compound & space group & case & theory & remark & result & experiment \\
\hline
CoSi3P3 & P21, no. 4 & at 600 kelvin & r2SCAN & - & grain-interior phonon thermal conductivity parallel to a at 100 nm grain size 8.5 W m⁻¹ K⁻¹; lattice contribution to the thermal conductivity along b within one grain of size 100 nm 8.7 W m⁻¹ K⁻¹; lattice thermal conductivity along the c axis within a single 100 nm grain 7.3 W m⁻¹ K⁻¹ & - \\
CH3NH3F & R3m, no. 160 & - & r2SCAN+rVV10 & - & ω_max 3132 1/cm; average phonon wavenumber 1323 1/cm; Debye temperature from the mean lattice vibrational frequency 2538 K; width of the largest phonon bandgap 1143 1/cm; zero-point energy 246.0 meV atom⁻¹; heat capacity per unit mass at constant volume and 298 K 1.56 kJ/(kg K) & - \\
MgTi2VO6 & R3 & - & r2SCAN+U and HSE06 & - & highest LO frequency of the IR-active modes 734 1/cm & - \\
SrGa2P2 & R-3m, no. 166 & at 600 kelvin & r2SCAN & - & grain-interior phonon thermal conductivity parallel to a at 100 nm grain size 4.1 W m⁻¹ K⁻¹; lattice contribution to the thermal conductivity along b within one grain of size 100 nm 4.1 W m⁻¹ K⁻¹; lattice thermal conductivity along the c axis within a single 100 nm grain 3.2 W m⁻¹ K⁻¹ & - \\
Rb2MnF5 & P4/mmm, no. 123 & - & r2SCAN+U & - & formation energy from the elements -3.00 eV/atom & - \\
Li2Si2O5 & Pbcn, no. 60 & - & r2SCAN & - & first-neighbor distance r(Si–O) 1.58 Å; first-neighbor distance r(Li–O) 1.92 Å & - \\
CuAlSeS & I212121 & - & r2SCAN & - & heat capacity per unit mass at constant volume and 298 K 0.442 kJ/(kg K) & - \\
kagome-staircase Mn3V2O8 & - & - & r2SCAN+U & - & energy above the ground-state hull 0.0 meV atom⁻¹; ρ_calc 4.24 g/cc & - \\
BeSiSb2 & I-42d & - & r2SCAN+rVV10 and r2SCAN & - & C11 109 GPa; C12 42.9 GPa; C13 41.6 GPa; C33 109 GPa; C44 54.7 GPa; C66 55.5 GPa & - \\
TlSmS2 & R-3m, no. 166 & - & r2SCAN+rVV10 & - & Tl RMS displacement per axis at 0 K 0.045 Å; Sm RMS displacement per axis at 0 K 0.036 Å; S RMS displacement per axis at 0 K 0.053 Å & - \\
SnGe2O6 & C2/c, no. 15 & - & r2SCAN & - & calculated minimum vertical gap between the valence and conduction bands 3.16 eV; calculated energy gap including spin-orbit interaction 3.06 eV & - \\
Ca3EuBr8 & R-3m, no. 166 & at 300 kelvin & r2SCAN+rVV10 & - & median mean free path Λ of thermal energy carriers 9.8 nm; median heat-carrier speed 1.6 km/s; thermal-conductivity-weighted median phonon lifetime 5.2 ps & - \\
HgCr2S4 & Fd-3m, no. 227 & - & r2SCAN & - & ω_max 384 1/cm; average phonon wavenumber 231 1/cm; Debye temperature from the mean lattice vibrational frequency 444 K; width of the largest phonon bandgap 0 1/cm; zero-point energy 43.0 meV atom⁻¹; heat capacity per unit mass at constant volume and 298 K 0.358 kJ/(kg K) & Debye temperature 240 K (calorimetric, low-temperature specific heat) \\
ordered Mg0.75Hg0.25Se & P-43m, no. 215 & - & r2SCAN+rVV10 & - & Mg RMS displacement per axis at 0 K 0.062 Å; Hg RMS displacement per axis at 0 K 0.046 Å; Se RMS displacement per axis at 0 K 0.047 Å & - \\
Nb2C & P-3m1 & at 600 K & r2SCAN & metallic, and in good metals electrons carry most of the heat; by r2SCAN, their part is 32 W/(m K) at 300 K; the lattice part leaves out scattering by electrons, so may be too high & lattice thermal conductivity κL 67 W m⁻¹ K⁻¹; lattice contribution to thermal conductivity in the isotopically pure limit 67 W m⁻¹ K⁻¹; lattice thermal conductivity κL for 100 nm grains 37 W m⁻¹ K⁻¹; lattice thermal diffusivity αL 24 mm²/s; isochoric heat capacity Cv 2.74 MJ/(m³ K); heat-capacity-weighted relative anharmonic linewidth (% of phonon frequency) 0.31 & - \\
NaCuO & I4/mmm, no. 139 & - & r2SCAN & without LO-TO splitting & highest phonon wavenumber at q = 0 (without LO–TO splitting) 606 1/cm & - \\